Calculated properties

AgInSe<sub>2</sub>O<sub>8</sub> [C2/m] was studied in HSE, where its calculated lowest direct bandgap equals 3.00 eV. nickel pyrovanadate [C2/c] was studied in HSE, where its calculated lowest direct bandgap equals 3.88 eV, its crystal density equals 3.77 g/cc and its ΔE vs. competing phases equals 10 meV atom⁻¹. Within HSE, Ba<sub>6</sub>Si<sub>2</sub>OS [R-3] is found to have a calculated lowest direct bandgap of 1.05 eV. V4PoTe3 [Pmm2] was studied in HSE, where its calculated lowest direct bandgap equals 1.15 eV. Al<sub>2</sub>Fe<sub>2</sub>YLaSr<sub>2</sub>O<sub>11</sub> [P4/mmm] was studied in r2SCAN+U, where its calculated lowest direct bandgap equals 2.32 eV and its calculated E<sub>gap</sub> with SO coupling equals 1.49 eV. Within r²SCAN, LiSbSe<sub>2</sub> [Cm] is found to have a calculated lowest direct bandgap of 0.34 eV. MoMg<sub>3</sub>N<sub>4</sub> [C2/m] was studied in HSE, where its calculated lowest direct bandgap equals 2.94 eV. Ni<sub>2</sub>BaO<sub>2</sub> [I4<sub>1</sub>/amd] was studied in HSE, where its calculated lowest direct bandgap equals 2.11 eV. Within r2SCAN+U, GaNiO<sub>3</sub> [Ibca] is found to have a calculated lowest direct bandgap of 0.46 eV. Within r2SCAN+rVV10, WSnO<sub>5</sub> [Cmcm] is found to have a calculated lowest direct bandgap of 3.02 eV. Within HSE, Zn2HfSnN4 [I-4] is found to have a calculated lowest direct bandgap of 3.13 eV and a calculated E<sub>gap</sub> with SO coupling of 2.68 eV. Within r2SCAN+U, MoCr<sub>2</sub>O<sub>6</sub> [Pbcn] is found to have a calculated lowest direct bandgap of 0.79 eV. Within HSE, SrTeSe<sub>2</sub> [Aea2] is found to have a calculated lowest direct bandgap of 0.91 eV. Experimentally, Be2SiO4 (R-3) has a band gap of 8.5 eV (single crystal, 300 K, estimate from VUV reflection and luminescence excitation spectra). Within HSE, beryllium silicate [Pnnm] is found to have a calculated lowest direct bandgap of 7.81 eV. Within r2SCAN+U, Rh<sub>4</sub>Ga<sub>2</sub>FeCu<sub>5</sub>O<sub>13</sub> [P-6m2] is found to have a calculated lowest direct bandgap of 0.79 eV. Within HSE, MnGeO<sub>4</sub> [P2/c] is found to have a calculated lowest direct bandgap of 3.05 eV. CrCs<sub>10</sub>As<sub>14</sub>O<sub>4</sub>I<sub>2</sub> [P1] was studied in HSE, where its calculated lowest direct bandgap equals 1.35 eV and its calculated E<sub>gap</sub> with SO coupling equals 1.34 eV. Within HSE, Zn3WO6 [R-3] is found to have a calculated lowest direct bandgap of 4.06 eV and a calculated E<sub>gap</sub> with SO coupling of 3.85 eV. ScNiBeO<sub>4</sub> [Pnma] was studied in r2SCAN+U, where its calculated lowest direct bandgap equals 0.49 eV. In experiments on ZrTiO4 (alloy, Pbcn), the band gap is 3.65 eV (diffuse reflectance at room temperature). ZrTiO4 [C2/c] was studied in HSE, where its calculated lowest direct bandgap equals 4.86 eV. Within r2SCAN+U+rVV10, MoCoF<sub>7</sub> [P-1] is found to have a calculated lowest direct bandgap of 1.41 eV. NaIrO2 [R-3m] was studied in r2SCANh, where its calculated lowest direct bandgap equals 3.16 eV, its crystal density equals 9.36 g/cc and its ΔE vs. competing phases equals 15 meV atom⁻¹. Within r²SCAN, Li<sub>5</sub>AsO [Pnma] is found to have a calculated lowest direct bandgap of 2.10 eV and a calculated E<sub>gap</sub> with SO coupling of 2.07 eV. Within HSE, CoCsO<sub>2</sub> [P2<sub>1</sub>2<sub>1</sub>2<sub>1</sub>] is found to have a calculated lowest direct bandgap of 3.35 eV, a crystal density of 5.14 g/cc and a ΔE vs. competing phases of 31 meV atom⁻¹. Within HSE, YCaNTe [R3m] is found to have a calculated lowest direct bandgap of 1.61 eV and a calculated E<sub>gap</sub> with SO coupling of 0.27 eV. Within r2SCAN+rVV10, Pt<sub>3</sub>P<sub>7</sub> [Pca2<sub>1</sub>] is found to have a calculated lowest direct bandgap of 0.88 eV. Within r²SCAN, ZrAl<sub>2</sub>BaO<sub>6</sub> [C2/c] is found to have a calculated lowest direct bandgap of 5.41 eV. Zr<sub>2</sub>CuN<sub>3</sub> [P6<sub>3</sub>/mmc] was studied in r²SCAN, where its calculated lowest direct bandgap equals 1.88 eV. Within HSE, VTiO<sub>2</sub> [P-6] is found to have a calculated lowest direct bandgap of 0.52 eV, a crystal density of 5.27 g/cc and a ΔE vs. competing phases of 227 meV atom⁻¹. Li<sub>3</sub>S<sub>2</sub> [R-3] was studied in HSE, where its calculated lowest direct bandgap equals 3.07 eV. Hf2NbO6 [P21/c] was studied in r²SCAN, where its calculated lowest direct bandgap equals 0.79 eV. Au<sub>2</sub>Mn<sub>2</sub>O<sub>5</sub> [P2<sub>1</sub>/m] was studied in r2SCAN+U, where its calculated lowest direct bandgap equals 0.35 eV.